Li2TaNbO6 in R-3, (11-20) surface, 7.8 Å film
functional: revPBE
calculated band gap Eg: 2.66 eV

InAl3NAs3 in Pmm2, #25
functional: PBEsol0
calculated band gap Eg: 1.24 eV

intermetallic TaAg (001) in P4/nmm, #129, film 18.1 angstroms in thickness
functional: DFT-PBEsol
calculated band gap Eg: 0.00 eV

ordered In0.75Ga0.25Te in I-42m, #121
functional: DFT-PBEsol
calculated band gap Eg: 0.00 eV

Mn2AlSb (manganese aluminum antimonide), film, in (100) orientation,, about 10 Å thick, orientation given in the ordered crystal's axes, with lead in place of the outermost antimony
functional: DFT-PBE
calculated band gap Eg: 0.00 eV

KNa2Cl3 in Immm
functional: DFT-HSE06
calculated band gap Eg: 6.41 eV

ordered GaAs0.5Sb0.5 (11-20) in P3m1, #156, film 8.5 angstroms in thickness
functional: DFT-HSE06
calculated band gap Eg: 1.67 eV
measured: bulk GaAs0.5Sb0.5 (alloy, F-43m): band gap 0.81 eV

WMoO6 in Pm, sheet, 2 layers
functional: vdW-DF-C09
calculated band gap Eg: 0.54 eV

titanium monosulfide (TiS) in P-6m2, #187, (11-20) surface, film 8.1 angstroms in thickness
functional: DFT (LDA)
calculated band gap Eg: 0.00 eV

CdO in Fm-3m, (001) surface, 14.1 Å film
functional: r²SCAN+rVV10
calculated band gap Eg: 0.22 eV
measured: bulk CdO (Fm-3m): optical gap 2.5 eV (direct)

intermetallic Ru3Ga (0001) in P6_3/mmc, #194, film 4.4 angstroms in thickness
functional: BLYP
calculated band gap Eg: 0.00 eV

alpha-NaFeO2-type potassium bismuth sulfide
functional: DFT-r2SCAN
calculated band gap Eg: 1.78 eV
measured: band gap 1.55 eV (powder, diffuse reflectance)

lead fluoride (PbF2) in P4_12_12, #92, (001) surface, film 12.1 angstroms in thickness
functional: optB86b-vdW
calculated band gap Eg: 4.27 eV
measured: bulk PbF2 (phase not stated): band gap 5.8 eV (300 K)

Y4ScInN6 in Cm
functional: DFT-PBE
calculated band gap Eg: 0.68 eV

aluminum phosphate (AlPO4) in P2_1, #4, (001) surface, film 4.5 angstroms in thickness
functional: PBE+D3
calculated band gap Eg: 5.52 eV
measured: bulk AlPO4 (phase not stated): optical gap 8.1 eV

TiWGe2Si2 in F222, (110) surface, 6.2 Å film
functional: rev-vdW-DF2
calculated band gap Eg: 0.00 eV

ordered Mg0.25Cd0.25Zn0.5O (11-20) in P3m1, #156, film 5.0 angstroms in thickness
functional: HSE06@PBE
calculated band gap Eg: 3.00 eV

Ge3SSeTe in P3m1, sheet, 3 layers
functional: r²SCAN+rVV10
calculated band gap Eg: 0.00 eV

KRbLa2Sn4O12 in I4/mmm
functional: DFT-HSE06
calculated band gap Eg: 2.53 eV

AgAu2 in Immm
functional: WC
calculated band gap Eg: 0.00 eV

ScGaAl2O6 (scandium gallium aluminum oxide) in R3, #146
functional: RPBE
calculated band gap Eg: 4.89 eV

Mn2SbPSe6, 2D slab
functional: DFT-PBE
calculated band gap Eg: 0.00 eV

ordered Mg0.5Zn0.5Al2O4 in F-43m, #216
functional: HSE06@PBE
calculated band gap Eg: 6.38 eV

YAl4N5 (yttrium aluminum nitride) in C2/m, #12, (100) surface, film 17.4 angstroms in thickness
functional: DFT-r2SCAN
calculated band gap Eg: 0.45 eV